D019 Ti3In [P63/mmc], +0.5% uniaxial strain along [1-100]
functional: r²SCAN
lattice constant a: 5.921 Å
lattice constant c: 4.770 Å
density: 5.947 g/cm³
mean distance to the nearest neighbour: 2.924 Å
shortest distance from In to its first shell of neighbours: 2.937 Å
longest distance from In to its first shell of neighbours: 2.963 Å
measured: unstrained Ti3In (Ni3Sn type, P63/mmc): a = 5.85 Å

AlMnSi [Pnma]
functional: HSE06
lattice constant a: 5.979 Å
lattice constant b: 3.005 Å
lattice constant c: 7.825 Å
density: 5.197 g/cm³
mean distance to the nearest neighbour: 2.421 Å

CoIr3 [I4/mmm], +2% uniaxial strain along [001]
functional: GGA-PBEsol
lattice constant a: 3.725 Å
lattice constant c: 7.668 Å
density: 19.84 g/cm³
mean distance to the nearest neighbour: 2.634 Å
shortest distance from Co to its first shell of neighbours: 2.634 Å
longest distance from Co to its first shell of neighbours: 2.673 Å

MoRu3 [Pmm2], +1% uniaxial strain along [010]
functional: r²SCAN
lattice constant a: 2.743 Å
lattice constant b: 4.375 Å
lattice constant c: 4.705 Å
density: 11.74 g/cm³
mean distance to the nearest neighbour: 2.687 Å
shortest distance from Ru to its first shell of neighbours: 2.681 Å

SrBaCs2Te2F2 [P4mm]
functional: HSE06
lattice constant a: 4.972 Å
lattice constant c: 10.77 Å
density: 4.888 g/cm³
mean distance to the nearest neighbour: 3.107 Å
shortest distance from Ba to its first shell of neighbours: 2.710 Å
longest distance from Ba to its first shell of neighbours: 2.710 Å

In3Fe2 [P-3m1], -1% biaxial strain in the (0001) plane
functional: GGA-PBEsol
lattice constant a: 4.390 Å
lattice constant c: 5.368 Å
density: 8.454 g/cm³
mean distance to the nearest neighbour: 2.574 Å
shortest distance from In to its first shell of neighbours: 2.569 Å
longest distance from In to its first shell of neighbours: 3.236 Å

Fe17La2 [R-3m], +2% biaxial strain in the (0001) plane
functional: GGA-PBEsol
lattice constant a: 8.523 Å
lattice constant c: 11.93 Å
density: 8.145 g/cm³
mean distance to the nearest neighbour: 2.440 Å
shortest distance from Fe to its first shell of neighbours: 2.306 Å
longest distance from Fe to its first shell of neighbours: 2.664 Å

Ga3Sn2 [R-3m]
functional: GGA-PBEsol
lattice constant a: 4.034 Å
lattice constant c: 23.50 Å
density: 6.715 g/cm³
mean distance to the nearest neighbour: 2.733 Å

ZnAgGd2 [P4/mmm], -2% biaxial strain in the (001) plane
functional: GGA-PBEsol
lattice constant a: 3.514 Å
lattice constant c: 7.267 Å
density: 9.027 g/cm³
mean distance to the nearest neighbour: 3.061 Å
shortest distance from Zn to its first shell of neighbours: 3.044 Å
longest distance from Zn to its first shell of neighbours: 3.044 Å

MoCo2Ti [I4/mmm]
functional: r²SCAN
lattice constant a: 3.799 Å
lattice constant c: 7.047 Å
density: 8.547 g/cm³
mean distance to the nearest neighbour: 2.591 Å
shortest distance from Co to its first shell of neighbours: 2.591 Å
longest distance from Co to its first shell of neighbours: 2.686 Å

Cu2MnTeO6 [R3], -0.75% biaxial strain in the (0001) plane
functional: GGA-PBEsol
lattice constant a: 5.148 Å
lattice constant c: 13.43 Å
density: 6.556 g/cm³
mean distance to the nearest neighbour: 1.934 Å
longest distance from Mn to its first shell of neighbours: 1.956 Å
strain normal to the (0001) plane: -0.054 %

ReWZr2S8 [Pmm2]
functional: r2SCAN+rVV10
lattice constant a: 3.315 Å
lattice constant b: 12.33 Å
lattice constant c: 5.863 Å
density: 5.606 g/cm³
mean distance to the nearest neighbour: 2.436 Å
shortest distance from Re to its first shell of neighbours: 2.408 Å

C2H8N2 [P21/c]
functional: HSE06+D3
lattice constant a: 5.002 Å
lattice constant b: 5.110 Å
lattice constant c: 7.078 Å
density: 1.182 g/cm³
mean distance to the nearest neighbour: 1.056 Å
β of the conventional cell: 111.1 °
measured: a = 5.065, b = 7.181, c = 5.508 Å (224 K, X-ray diffraction, on the paper's own axes)

Ta4SrO11 [P6322], -1% uniaxial strain along [1-100]
functional: r²SCAN
lattice constant a: 6.243 Å
lattice constant c: 12.38 Å
density: 7.774 g/cm³
mean distance to the nearest neighbour: 2.011 Å
shortest distance from Sr to its first shell of neighbours: 2.525 Å
longest distance from Sr to its first shell of neighbours: 2.672 Å
measured: unstrained Ta4SrO11 (P6322): a = 6.254, c = 12.332 Å (295 K, diffraction)

GaZn3Y4 [R-3m]
functional: r²SCAN
lattice constant a: 5.039 Å
lattice constant c: 24.74 Å
density: 5.690 g/cm³
mean distance to the nearest neighbour: 3.060 Å
shortest distance from Ga to its first shell of neighbours: 3.087 Å
longest distance from Ga to its first shell of neighbours: 3.093 Å

PtHf3 [Pm-3n]
functional: r²SCAN
lattice constant a: 5.379 Å
density: 15.59 g/cm³
mean distance to the nearest neighbour: 2.769 Å

H4Hg2N2BrCl [Pmm2], -2.4% biaxial strain in the (001) plane
functional: HSE06
lattice constant a: 4.398 Å
lattice constant b: 6.699 Å
lattice constant c: 5.471 Å
density: 5.651 g/cm³
mean distance to the nearest neighbour: 1.528 Å
shortest distance from H to its first shell of neighbours: 1.021 Å

CoIrLu2 [P4/mmm], at 5 GPa
functional: r²SCAN
lattice constant a: 4.639 Å
lattice constant c: 3.277 Å
density: 14.15 g/cm³
mean distance to the nearest neighbour: 2.840 Å
shortest distance from Co to its first shell of neighbours: 2.840 Å
longest distance from Co to its first shell of neighbours: 2.840 Å

K2Hg2STeSe [Cm]
functional: GGA-PBEsol
remark: doubtful
lattice constant a: 14.45 Å

Ni2CuSn [Fm-3m]
functional: r²SCAN
lattice constant a: 5.922 Å
density: 9.583 g/cm³
mean distance to the nearest neighbour: 2.564 Å
shortest distance from Cu to its first shell of neighbours: 2.564 Å
longest distance from Cu to its first shell of neighbours: 2.564 Å
measured: a = 5.934 Å (D0_3)

GaAl3P2Sb2 [Cm], +1% biaxial strain in the (001) plane
functional: HSE06
lattice constant a: 13.83 Å
lattice constant b: 4.146 Å
lattice constant c: 7.064 Å
density: 3.804 g/cm³
mean distance to the nearest neighbour: 2.457 Å
shortest distance from Sb to its first shell of neighbours: 2.586 Å

IrK2Br6 [Fm-3m]
functional: r²SCAN
lattice constant a: 10.30 Å
density: 4.564 g/cm³
mean distance to the nearest neighbour: 2.737 Å
measured: a = 10.283 Å (single crystal, 250 K, single-crystal X-ray diffraction)

Mg4CuGa [I422], at 6 GPa
functional: r²SCAN
lattice constant a: 6.390 Å
lattice constant c: 5.061 Å
density: 3.704 g/cm³
mean distance to the nearest neighbour: 2.649 Å
shortest distance from Ga to its first shell of neighbours: 2.530 Å
longest distance from Ga to its first shell of neighbours: 2.709 Å

SnNi8Ca3 [R3m], at 5 GPa
functional: r²SCAN
lattice constant a: 4.915 Å
lattice constant c: 24.15 Å
density: 6.985 g/cm³
mean distance to the nearest neighbour: 2.572 Å
mean distance from the Sn site to its 16 nearest neighbours: 2.895 Å